KSc2Br6 (P-31m, No. 162); DFT (r2SCAN); average volume per atom 34 Å³/atom
scheelite-type KTcO4, biaxially strained by -1.6% in the (001) plane; PET-OMat-S (machine-learned potential); average volume per atom 18 Å³/atom [expt.: unstrained KTcO4 (I41/a): volume 16.99 Å³/atom (diffraction)]
Pb2RuTaO6 (P4/mmm, No. 123), biaxially strained by -2% in the (110) plane; PET-OMat-S (machine-learned potential); average volume per atom 13 Å³/atom
Pt2In (P6_3/mmc, No. 194); DFT (PBEsol); average volume per atom 17 Å³/atom
Ta3Mo5 (Imm2); DFT (r2SCAN); average volume per atom 16 Å³/atom
V5Cr3 (P4/mmm, No. 123); mBEEF; average volume per atom 12 Å³/atom
HgCN2 (P2_1/c, No. 14), 4 GPa; rev-vdW-DF2; average volume per atom 14 Å³/atom [expt.: HgCN2 (P21/c) at ambient pressure: volume 15.25 Å³/atom (diffraction)]
Ga2Al5As2Sb5 (R3m, No. 160); DFT (r2SCAN); average volume per atom 27 Å³/atom
CoNi (R-3m, No. 166); PET-OMat-S (machine-learned potential); average volume per atom 11 Å³/atom
ordered In0.75Ga0.125Al0.125N (P3m1, No. 156), biaxially strained by +2.4% in the (0001) plane; PET-OMat-S (machine-learned potential); average volume per atom 15 Å³/atom
In4Cd3 (R-3m, No. 166); DFT (r2SCAN); average volume per atom 25 Å³/atom
CaGe2P2 (R-3m), +0.8% biaxial strain in the (0001) plane; DFT (PBEsol); average volume per atom 20 Å³/atom
Pb3Cd2S5 (I4/mmm, No. 139), biaxially strained by +0.75% in the (100) plane; hybrid DFT (HSE06); average volume per atom 24 Å³/atom
PtRu5Al6 (Cmmm, No. 65); MACE-MPA-0 (machine-learned potential); average volume per atom 14 Å³/atom
delta-Pd2Al3, uniaxial [1-100] strain of +2%; CHGNet 0.3.0 (machine-learned potential); average volume per atom 16 Å³/atom
NbRhNi2 (P4/mmm, No. 123); r2SCAN+rVV10; average volume per atom 13 Å³/atom
C54 TiGe2 (Fddd, No. 70); r2SCAN+rVV10; average volume per atom 16 Å³/atom [expt.: volume 15.97 Å³/atom (diffraction)]
Zr5TaSi4 (P4/m, No. 83), biaxially strained by -1.2% in the (001) plane; DFT (r2SCAN); average volume per atom 18 Å³/atom
Pt2Ni (P-3m1, No. 164); EAM (force field); average volume per atom 14 Å³/atom
In2Ga4AlP7 (R3m); PET-OMAD-S (machine-learned potential); average volume per atom 22 Å³/atom
Ir3Co (I4/mmm), -1% uniaxial strain along [001]; DFT (r2SCAN) (remark: doubtful); average volume per atom 14 Å³/atom
AlB2-type NbB2 (P6/mmm, No. 191); MS2; average volume per atom 9 Å³/atom
WMo2Si2C5 (R3m, No. 160); PET-OMAD-S (machine-learned potential); average volume per atom 12 Å³/atom
NiRe2O8 (P-3, No. 147), parallel spins; DFT (LDA); average volume per atom 14 Å³/atom
V2Ir (Fd-3m, No. 227); DFT (PBEsol); average volume per atom 13 Å³/atom
PtS (Fm-3m, No. 225); PET-OMat-S (machine-learned potential); average volume per atom 16 Å³/atom [expt.: PtS (P42/mmc): volume 18.36 Å³/atom (diffraction)]
Mn6Ge2P (P-62m, No. 189), ferromagnetic configuration; DFT (PBEsol); average volume per atom 12 Å³/atom
δ′-Ti2N, uniaxial [001] strain of -1.2%; OFR2; average volume per atom 12 Å³/atom [expt.: unstrained Ti2N (I41/amd): volume 12.58 Å³/atom (diffraction)]
Sr2GeO2S2 (C2/m, No. 12); MACE-MPA-0 (machine-learned potential); average volume per atom 19 Å³/atom
ordered Ba3Mo0.5W0.5O6 (R-3, No. 148), biaxially strained by +1% in the (10-10) plane; PET-MAD-S 1.6 (machine-learned potential); average volume per atom 19 Å³/atom
In (I4/mmm, No. 139); DFT (PBEsol); average volume per atom 26 Å³/atom [expt.: volume 25.49 Å³/atom (diffraction)]
Li3MgPd4Zn4 (Cm); DFT (r2SCAN); average volume per atom 14 Å³/atom